DFT (LDA) predicts that hafnium tungsten oxide (HfWO5) in I4mm has a theoretical density of 5.557 g/cm^3, an average nearest-neighbor distance of 1.859 angstrom, an a of 5.247 angstrom, a c-axis lattice parameter of 9.604 angstrom and a ⟨d⟩ from the Hf site to its 5 NNs of 1.987 angstrom.
DFT-PBE gives hafnium tin oxide (HfSnO4) in P2_1/m (remark: without LO-TO splitting) an ω_max(Γ) of 664 cm^-1.
rev-vdW-DF2 predicts that β-tetraphosphorus pentasulfide (-0.75% uniaxial strain along [001]) has an E(ε) − E(0) of 0.109 meV/atom and a uniaxial stress (+ tensile, − compressive) of -0.171 GPa.
revPBE predicts that Heusler AuCuZn2 has an electronic DOS in a window of about ±0.2 eV centered on the Fermi energy of 0.242 states/eV per atom and a ⟨v_F⟩ of 13.90 10⁵ m/s.
rSCAN gives platinum monogermanide in P2_13 an electronic DOS in a window of about ±0.2 eV centered on the Fermi energy of 0.290 states/eV per atom.
SCAN gives intermetallic NaAu4Bi2 in R-3m an electronic DOS in a window of about ±0.2 eV centered on the Fermi energy of 0.268 states/eV per atom.
DFT-PBEsol gives RuOS in Pmn2_1 an electron band mass of 0.54 m_0.
DFT-PBEsol predicts that Mg3ZnO4 in Pmmm (-2% uniaxial strain along [100]) has a calculated minimum direct band gap of 3.426 eV.
vdW-DF gives gold copper zinc silicide (AuCuZn2Si2) in F222 a volume of 16.9 Å³/atom.
DFT-PBE gives Na3Cl2Br in I4/mmm (+2% biaxial strain in the (110) plane) an E(ε) − E(0) of 2.149 meV/atom and an average of the two in-plane principal stresses (tension taken as positive) of 0.844 GPa.
DFT-PBEsol predicts that intermetallic FePtPd2 in F-43m has a volume of 14.3 Å³/atom.
PET-OMat-S (machine-learned potential) gives ZrVCSi in R3m a heat of formation of -0.51 eV per atom.
DFT-PBE gives Nb5Ga13 in Cmmm (-3% uniaxial strain along [001], other dimensions held) an electronic DOS in a window of about ±0.4 eV centered on the Fermi energy of 0.263 states/eV per atom, an E(ε) − E(0) of 10.65 meV/atom and a uniaxial stress (+ tensile, − compressive) of -7.131 GPa.
SevenNet-l3i5+D3(BJ) (machine-learned potential) predicts that barium lead titanium oxide (BaPbTi2O6) in P4mm has a heat of formation of -2.77 eV per atom.
PET-OMat-S (machine-learned potential) gives TiSiC2 in P3m1 (+1.5% biaxial strain in the (0001) plane) a volume of 12.1 Å³/atom.
DFT-PBEsol predicts that Sc3InN4 in C2/m (-1% biaxial strain in the (001) plane) has a volume of 11.3 Å³/atom.
DFT-PBE gives magnesium copper sulfide (MgCu3S4) in P4mm (at 16 GPa) a volumetric change of -23.14 %.
SCAN predicts that Ta2Mo2Ge3Si5 in Amm2 (on the lattice of V2Mo2Ge3Si5) has a calculated E_g of 0.00 eV.
DFT-PBEsol predicts that tin silicide (SnSi2) in P-3m1 has a Hill shear modulus of 41.93 GPa, a Young's modulus (Voigt–Reuss–Hill average) of 104.4 GPa, a c11 of 125.8 GPa, a c12 of 41.42 GPa, a c13 of 33.97 GPa and a c33 of 145.5 GPa.
DFT-PBE predicts that MgPbSSe in R3m (-0.8% biaxial strain in the (11-20) plane) has an electron band mass of 0.28 m_0.
LAK predicts that PbSi3C2Ge2 in Cm (remark: doubtful: it includes the strain energy of another functional's geometry) has a heat of formation of 0.44 eV per atom.
DFT-PBE gives a sheet of LiInCl4 a softest optical mode frequency at q = 0 (negative if unstable) of 87.99 cm^-1.
DFT-PBE gives zinc-blende cadmium sulphide in F-43m (-3% biaxial strain in the (111) plane) (remark: without LO-TO splitting) an ω_max(Γ) of 233 cm^-1. Experimentally, CdS (F-43m) has a highest zone-centre phonon of 246 cm⁻¹ (film, 4.1 nm, 100 K, in situ resonant Raman).
DFT-PBEsol gives GaAlNP in Pm (+6.75% shear strain between [010] and [100]) an electronic DOS in a window of about ±0.2 eV centered on the Fermi energy of 0.077 states/eV per atom, an E(ε) − E(0) of 10.89 meV/atom and a shear stress of 3.380 GPa.
GW (G₀W₀@PBEsol) predicts that zinc-blende boron phosphide has a calculated E_g of 1.90 eV. When BP (F-43m) is measured, the band gap is 2.0 eV (298 K).
MS2 gives ScAlO3 in R3c (remark: doubtful: it includes the strain energy of another functional's geometry) a heat of formation of -3.46 eV per atom.
DFT-PBE predicts that mercury bismuth oxide (HgBiO2) in P6_3/mmc (at 1.5 GPa) has a volume of 19.8 Å³/atom.
HSE06@PBE predicts that BaAlBO3F2 in P-62c (-1.5% uniaxial strain along [0001]) has a calculated minimum direct band gap of 8.447 eV. When unstrained BaAlBO3F2 (P-62c) is measured, the optical gap is 7.52 eV (UV absorption edge).
DFT-PBEsol gives α-HGaO2 in Pnma an a of 9.800 angstrom, a cell length b of 2.975 angstrom, a c-axis lattice parameter of 4.472 angstrom, a theoretical density of 5.232 g/cm^3 and an average nearest-neighbor distance of 1.387 angstrom. Measurements on it find a = 9.782, b = 2.971, c = 4.519 Å (303 K, diffraction, on the paper's own axes) and a density of 5.23 g/cm³ (orthorhombic, 298 K).
DFT (r2SCAN) gives Fe7Co6Ni in P2/m (+0.5% biaxial strain in the (001) plane) a magnetic moment of 2.35 μ_B/atom.
DFT (r2SCAN) gives a two-dimensional structure of Y2OSe2 a calculated minimum direct band gap of 0.468 eV.
DFT (r2SCAN) predicts that lanthanum ruthenium silicide (LaRu2Si2) in I4/mmm (remark: without LO-TO splitting) has an ω_max(Γ) of 397 cm^-1.